| Crystal | Symmetry | System | Functional | Remark | Result | experiment |
|---|---|---|---|---|---|---|
| AlGaB2P4 | P3m1 | 1/1 superlattice | WC | - | calculated E_g 0.24 eV | - |
| tantalum disulphide | - | two-dimensional crystal, bilayer, 0° twist, S atop S | PBEsol | - | DOS within ~0.2 eV of E_F 0.745 states/eV per atom | - |
| MoWN2 | P-3m1 | 1 + 1 superlattice | PBE | - | formation enthalpy -0.29 eV/atom | - |
| Ni2MnIn | Fm-3m | - | PBEsol | - | total magnetic moment per atom 1.03 Bohr magnetons per atom | saturation moment per atom = 1.143 μB (low-temperature magnetization) |
| TaZrNbN3 | P3m1 | - | PBE | - | formation enthalpy -1.19 eV/atom | - |
| Pb2SeS | P4/nmm | 2 + 2 superlattice | PBE | - | mass density 7.621 g/cc; mean nearest-neighbour distance 3.009 Å; unit-cell parameter a 4.323 Å; c-axis lattice parameter 12.25 Å; mean bond length at the S site for 6-fold coordination 3.038 Å; mean bond length at the Se site for 6-fold coordination 3.080 Å | - |
| RhPt | P4/mmm | 1/1 superlattice | LDA | - | c-axis resistivity scaling figure of merit (ρ_0λ) 3.178 10⁻¹⁶ Ω m² | - |
| germanium(II) selenide | - | two-dimensional crystal, 180°-twisted bilayer with Ge in the hollow position | HSE06@PBE | - | calculated E_g 1.68 eV | - |
| CrMoN2 | P63/mmc | - | SevenNet-0 (machine-learned potential) | - | volume per atom 9.3 Å^3/atom | - |
| MoSeTe | - | sheet, two layers, parallel, Te over Mo | PBE+D3(BJ) | doubtful | E_vac − E_VBM 5.46 eV | - |
| A-type scandium sesquioxide | - | - | PBE | - | average electron effective mass 0.92 m_e | - |
| Hf2Zr2NbVN6 | P3m1 | 1/1 superlattice | PET-OMat-S (machine-learned potential) | not the ground state | elastic stiffness coefficient c44 168.3 GPa; ν_H 0.282; v_L (polycrystal) 6.608 km/s; isotropic aggregate V_S 3.642 km/s; elastic Debye temperature θ_D 538.6 K | - |
| CoNiCu2 | P2/m | 1/1 superlattice | PBE | - | total magnetic moment per atom 0.55 Bohr magnetons per atom | - |
| Li2NbBiO6 | R-3 | 1/1 superlattice | SevenNet-0 (machine-learned potential) | - | bulk elastic modulus 93 GPa | - |
| chalcopyrite zinc germanium diarsenide | - | - | PBE | - | calculated E_g 0.00 eV | band gap = 1.15 eV (chalcopyrite, at Γ) |
| WTiO4 | Cmmm | - | PBEsol | - | calculated E_g 0.00 eV | - |
| molybdenum(IV) telluride | - | two-dimensional crystal, 180°-twisted bilayer with Te in the hollow position | r2SCAN | - | CBM depth below vacuum 3.82 eV | - |
| Ag3Au3Sn2 | P-6m2 | - | PET-OMAD-S (machine-learned potential) | - | volume per atom 18.3 Å^3/atom | - |
| indium(II) telluride | - | two-dimensional crystal, 180°-twisted bilayer with Te in the hollow position | PBE+D3(BJ) | - | E_vac − E_VBM 4.97 eV | - |
| Zr2CN | P4/nmm | - | r2SCAN | doubtful: it includes the strain energy of another functional's geometry | formation enthalpy -1.57 eV/atom | - |
| Pd2GeSi | Pmc21 | - | r2SCAN | - | DOS within ~0.4 eV of E_F 0.259 states/eV per atom | - |
| plumbous chloride | - | two-dimensional crystal, bilayer, 0° twist, Cl atop Cl | rev-vdW-DF2 | - | interlayer binding energy of the bilayer 0.082 J m-2 | - |
| Ti2Zr2SiGe | C2/m | 2/2 superlattice | PBEsol | - | mean bond length at the Ge site for 9-fold coordination 2.755 Å; mean bond length at the Si site for 9-fold coordination 2.732 Å | - |
| CoNiGeSi | P21/m | 1/1 superlattice | PBE | - | volume per atom 12.8 Å^3/atom | - |
| ZrSnS3Se | P3m1 | - | PBE+D3(BJ) | - | formation enthalpy -1.01 eV/atom | - |
| cubic zirconium(III) nitride | - | - | LAK | - | volume per atom 12.4 Å^3/atom | volume = 11.99 Å³/atom (diffraction) |
| lead monoselenide | - | two-dimensional crystal, double layer, interlayer rotation 180°, Pb–Pb eclipsed across the interface | LDA | - | interlayer binding energy of the bilayer 0.317 J m-2 | - |
| SnSeTe | - | two-dimensional crystal | PBE | doubtful | work function φ 5.51 eV | - |
| SnGeSeS | Pm | 2/2 superlattice | PBEsol | - | volume per atom 23.2 Å^3/atom | - |
| Sb2SeTe2 | - | two-dimensional crystal, 180°-twisted bilayer, Se-on-Te stacking | PBE+D3(BJ) | - | calculated E_g (direct) 0.414 eV | - |
| In6PNAs4 | Pmm2 | 2/2 superlattice | SevenNet-l3i5 (machine-learned potential) | - | volume per atom 26.2 Å^3/atom | - |
| molybdenum(IV) selenide | - | two-dimensional crystal, parallel-stacked bilayer, Se on top of Mo | LDA | doubtful | CBM depth below vacuum 4.23 eV | - |